{"compound": "Ni3Sn-type Rh₃Mo", "method": "DFT-r2SCAN", "remark": "without LO-TO splitting", "highest-frequency Γ mode without LO–TO splitting [cm⁻¹]": 238}
{"compound": "Sn₂Zr", "space_group": "Fddd, #70", "method": "DFT-r2SCAN", "remark": "without LO-TO splitting", "highest-frequency Γ mode without LO–TO splitting [cm⁻¹]": 214}
{"compound": "AlIrMnTa", "space_group": "F-43m, #216", "method": "DFT-r2SCAN", "remark": "without LO-TO splitting", "highest-frequency Γ mode without LO–TO splitting [cm⁻¹]": 319}
{"compound": "AlPd₂Sr₂", "space_group": "Fdd2, #43", "method": "DFT-r2SCAN", "remark": "without LO-TO splitting", "highest-frequency Γ mode without LO–TO splitting [cm⁻¹]": 309}
{"compound": "BaFe(CO3)2", "space_group": "P-1", "method": "r2SCAN+U", "remark": "has imaginary modes; without LO-TO splitting", "highest-frequency Γ mode without LO–TO splitting [cm⁻¹]": 1436}
{"compound": "LN-type TiZnO₃", "method": "DFT-r2SCAN", "remark": "without LO-TO splitting", "highest-frequency Γ mode without LO–TO splitting [cm⁻¹]": 783}
{"compound": "γ-In₂Se₃", "method": "r2SCAN+rVV10", "remark": "without LO-TO splitting", "highest-frequency Γ mode without LO–TO splitting [cm⁻¹]": 230, "measured": "In2Se3 (3-layer polytype, R3m): highest zone-centre phonon = 250 cm⁻¹ (295 K, micro-Raman)"}
{"compound": "Nb₂SrF₁₁", "space_group": "Ibam, #72", "method": "DFT-r2SCAN", "remark": "has imaginary modes; without LO-TO splitting", "highest-frequency Γ mode without LO–TO splitting [cm⁻¹]": 641}
{"compound": "CaPdIn", "space_group": "Pnma", "method": "DFT-r2SCAN", "remark": "without LO-TO splitting", "highest-frequency Γ mode without LO–TO splitting [cm⁻¹]": 192}
{"compound": "NiMgLa₂O₆", "space_group": "C2/m, #12", "method": "r2SCAN+U", "remark": "without LO-TO splitting", "highest-frequency Γ mode without LO–TO splitting [cm⁻¹]": 703}
{"compound": "SrCl₂·2H₂O", "space_group": "C2/c, #15", "method": "r2SCAN+rVV10", "remark": "without LO-TO splitting", "highest-frequency Γ mode without LO–TO splitting [cm⁻¹]": 3565}
{"compound": "MnSbSe4", "space_group": "P2/m", "method": "r2SCAN+rVV10", "remark": "without LO-TO splitting", "highest-frequency Γ mode without LO–TO splitting [cm⁻¹]": 271}
{"compound": "AlIn₄CuSe₈", "space_group": "P-42m, #111", "method": "r2SCAN+rVV10", "remark": "without LO-TO splitting", "highest-frequency Γ mode without LO–TO splitting [cm⁻¹]": 365}
{"compound": "ZnSr₂BaO₄", "space_group": "Cmcm, #63", "method": "DFT-r2SCAN", "remark": "has imaginary modes; without LO-TO splitting", "highest-frequency Γ mode without LO–TO splitting [cm⁻¹]": 584}
{"compound": "Sr2Cu2TeSeF2", "space_group": "P4mm", "method": "DFT-r2SCAN", "remark": "without LO-TO splitting", "highest-frequency Γ mode without LO–TO splitting [cm⁻¹]": 289}
{"compound": "VO₄Se", "space_group": "P2₁/c, #14", "method": "r2SCAN+U", "remark": "without LO-TO splitting", "highest-frequency Γ mode without LO–TO splitting [cm⁻¹]": 897}